Simulation summary

DFT-LDA predicts that MgZnO2 (space group P-4m2) has a theoretical band gap of 1.9 eV. In the lab, Mg0.5Zn0.5O (alloy) shows a band gap of 4.5 eV (film). HISS+SOC predicts that Ta2InAl (space group I-4m2) has a theoretical band gap of 0.0 eV. SCAN predicts that Nb4InC2P (space group P-6m2) has a theoretical band gap of 0.0 eV. HSE06+D3 predicts that ZrAs2O6F2 (space group P-3m1) (using the ZrP2O6F2 cell parameters) has a theoretical band gap of 6.2 eV. MS2 predicts that Rb3KS2 (space group P-4m2) has a theoretical band gap of 2.4 eV. r2SCAN meta-GGA predicts that Cu2HgSiSe3S (space group Cm) has a theoretical band gap of 0.4 eV. DD-RSH-CAM predicts that In3GaTe2SeS (space group Cm) (+6.75% [001]/[010] shear strain) has a theoretical band gap of 1.5 eV. HSE06 hybrid DFT gives C (space group Fd-3m) (+1.2% biaxial strain in the (110) plane) a theoretical band gap of 5.2 eV. In the lab, unstrained C (diamond, Fd-3m) shows a band gap of 5.5 eV. AM05 predicts that TiTaSi2 (space group P2/m) has a theoretical band gap of 0.0 eV. r2SCAN+rVV10 gives Ti3TaNb2Mn3Ru3 (space group Cmm2) a theoretical band gap of 0.0 eV. DD-RSH-CAM predicts that Ca2CdO3 (space group P-3m1) has a theoretical band gap of 4.9 eV. vdW-DF gives NiPtAu8 (space group P4/m) a theoretical band gap of 0.0 eV. HSE06 hybrid DFT gives beta-cristobalite SiO2 (space group I-42d) (under biaxial strain of +1.6% in the (001) plane, other dimensions fixed) a theoretical band gap of 7.5 eV. In experiments on unstrained SiO2 (amorphous, fused silica), the band gap is 9.0 eV (298 K). HSE06 hybrid DFT predicts that HfRu2Ge (space group P4/mmm) (using the TiRu2Ge cell parameters) has a theoretical band gap of 0.0 eV. HSE06 hybrid DFT gives Ba2Rh2Si3Ge3 (space group C2) (uniaxial strain ∥ [001]: -1.5%) a theoretical band gap of 0.0 eV. TPSS predicts that AgYSSe (space group R3m) has a theoretical band gap of 1.8 eV. r2SCAN meta-GGA gives wurtzite CdTe a theoretical band gap of 1.2 eV. When CdTe (P63mc) is measured, the band gap is 1.47 eV (film, UV-Vis absorption). HSE06 hybrid DFT gives CdBe2S2Se (space group Imm2) (uniaxial strain ∥ [100]: +1.6%) a theoretical band gap of 2.8 eV. PBEsol+DMFT predicts that Hf2NbRh6Zn3 (space group Immm) (uniaxial strain ∥ [010]: -1.5%) has a theoretical band gap of 0.0 eV. BLYP gives Cs3NbO4 (space group Imm2) a theoretical band gap of 3.7 eV. HSEsol gives LaPt3Zn2 (space group P6/mmm) a theoretical band gap of 0.0 eV. HSE06 hybrid DFT predicts that bcc Mo (uniaxial strain ∥ [110]: +1%) has a theoretical band gap of 0.0 eV. In the lab, unstrained Mo (Im-3m) shows a band gap of 0 eV (a metal, no gap). HSE06 hybrid DFT gives Y2Si3Al3 (space group Pmmm) a theoretical band gap of 0.0 eV. HSE06 hybrid DFT predicts that Cd3Zn4S7 (space group R3m) has a theoretical band gap of 2.4 eV. DFT-LDA predicts that TaZrCN (space group P63mc) has a theoretical band gap of 0.0 eV. DD-r2SCANH predicts that InGa3P2As2 (space group R3m) (+2.25% [0001]/[1-100] shear strain) has a theoretical band gap of 1.1 eV. DFT-LDA gives Ca2Mn2Ge2C (space group C2/m) a theoretical band gap of 0.0 eV. AK13 predicts that SrCa2I6 (space group P-6) has a theoretical band gap of 4.2 eV. N12 gives HgZn3S3Te (space group R3m) (uniaxial ε_[1-100] = +1.6%, ε⊥ = 0) a theoretical band gap of 0.0 eV. BLYP predicts that Pd2CuIn (space group P4/mmm) has a theoretical band gap of 0.0 eV. revTPSS predicts that HfSiO4 (space group I41/amd) has a theoretical band gap of 5.5 eV. In experiments on HfSiO4 (amorphous), the band gap is 6.0 eV. DFT-LDA predicts that K2ScSbTe2S2 (space group P2/m) has a theoretical band gap of 0.9 eV.